ordered Cs0.2K0.8F [C2/m]
functional: DFT-PBEsol
volume: 20.2 A^3/atom

ordered Sr0.5Ba0.5O [I4_1/amd]
functional: optB88-vdW
heat of formation: -3.07 eV/atom

Cu8Ge (copper germanide) [I4/mmm]
functional: DFT-PBEsol
average DOS within approximately ±0.4 eV of the Fermi level: 0.301 states/eV per atom

SrIr2Ge2 [Fmmm]
functional: DFT-PBEsol
volume: 18.6 A^3/atom

GaNbO4 (gallium niobium oxide) [Cmcm]
functional: DFT-PBEsol
S-wave velocity of the polycrystalline material: 2.965 km s⁻¹
θD from the mean sound velocity: 423.7 K

M-YTaO4, under 1.5 GPa pressure
functional: DSH
calculated electronic band gap: 6.86 eV
expt.: YTaO4 (C2/c) at ambient pressure: band gap = 5.0 eV (transmittance)

ordered Nb0.5Ta0.5Al [Cmmm]
functional: PBEsol+DMFT
max. long-lived d moment (PM state): 0.079 μB
largest unscreened (instantaneous) d-shell local moment: 1.708 μB
mass enhancement factor: 1.050

MgGdPtGe2 (magnesium gadolinium platinum germanide) [I-4m2]
functional: DFT-HSE06
net spin moment: 1.42 μB per atom

YAlB (yttrium aluminum boride) [Cmcm]
functional: r2SCAN+D3(BJ)
average DOS within approximately ±0.2 eV of the Fermi level: 0.497 states/eV per atom

LaPtAsO6 [P312], on the lattice of LaPtSbO6
functional: DFT-r2SCAN
mean NN distance: 1.971 Å
⟨d⟩ from the As site to its 6 NNs: 1.883 Å

Mo2CrS2Se4 [P3m1]
functional: DFT (LDA)
remark: not the ground state; doubtful
volume: 18.6 A^3/atom

In2GaPAs2 [I-4m2]
functional: DFT-PBEsol
elastic tensor component C44: 42.51 GPa
Hill-averaged Poisson ratio: 0.279
empirically estimated Vickers hardness: 4.899 GPa
aggregate compressional wave velocity VP: 4.495 km s⁻¹
S-wave velocity of the polycrystalline material: 2.488 km s⁻¹
θD from the mean sound velocity: 280.9 K

ordered BaSe0.8Te0.2 [Immm]
functional: DFT-r2SCAN
heat of formation: -2.32 eV/atom

NaSbS2 [R3m]
functional: DFT-r2SCAN
CBM effective mass: 0.25 m₀

TaSb2 [P4/nmm], on the lattice of HfSb2
functional: DFT-r2SCAN
out-of-plane (c-axis) ρλ product: 33.68 10⁻¹⁶ Ω m²

CaNiN (calcium nickel nitride) [P4_2/mmc]
functional: DFT-PBEsol
frequency of the lowest Γ-point optical mode (negative values denote imaginary frequencies): 119.3 cm⁻¹

ZrPd2Zn intermetallic [I4/mmm]
functional: MACE-MPA-0 (machine-learned potential)
volume: 16.5 A^3/atom

FrTl2NbSe2S2 [Fmm2]
functional: PET-MAD-S 1.6 (machine-learned potential)
volume: 33.7 A^3/atom

Sc3Hf2ZrP6 (scandium hafnium zirconium phosphide) [C2/m]
functional: vdW-DF3-opt2
average DOS within approximately ±0.4 eV of the Fermi level: 0.354 states/eV per atom

CaIrGaAl intermetallic [R3m]
functional: DFT-HSE06
remark: doubtful: it includes the strain energy of another functional's geometry
heat of formation: -0.67 eV/atom

W4CuAl5 [P4/mmm]
functional: PET-OMat-S (machine-learned potential)
heat of formation: 0.15 eV/atom

Cd3Be2SSe4 [R3m]
functional: vdW-DF3-opt1
heat of formation: -0.60 eV/atom

MgZrAu2 [P63/mmc]
functional: v2-sregTM
average DOS within approximately ±0.2 eV of the Fermi level: 0.482 states/eV per atom

W2AuPd3 intermetallic [Pmm2]
functional: DFT-r2SCAN
heat of formation: 0.07 eV/atom

Cu2InGaTe4 [I-42m]
functional: N12
elastic tensor component C44: 31.13 GPa
Hill-averaged Poisson ratio: 0.297
aggregate compressional wave velocity VP: 3.638 km s⁻¹
S-wave velocity of the polycrystalline material: 1.956 km s⁻¹
θD from the mean sound velocity: 213.0 K

AuCrO2 (gold chromium oxide) [Cmcm]
functional: MACE-MPA-0 (machine-learned potential)
volume: 12.7 A^3/atom

PtCuAl2 intermetallic [Cmme]
functional: DFT-PBEsol
θD from the mean sound velocity: 391.0 K

Sb2Te [P4/nmm]
functional: rVV10
heat of formation: 0.19 eV/atom

Cs2MoOCl5 [I4mm]
functional: DFT (LDA)
maximum site-projected spin moment: 0.894 μB

BiSeCl [P6_3mc]
functional: HSE06+D3(BJ)
calculated electronic band gap: 1.86 eV

BaLaCuSe4 [I4mm]
functional: DFT-r2SCAN
D_calc: 6.109 g/cm3
mean NN distance: 2.759 Å
lattice parameter along the a axis: 4.468 Å
unit-cell parameter c: 17.86 Å
mean first-shell distance ⟨R⟩ for the Se site: 2.650 Å

ordered PtS0.5Se0.5 [P-4m2]
functional: SG4
calculated electronic band gap: 0.22 eV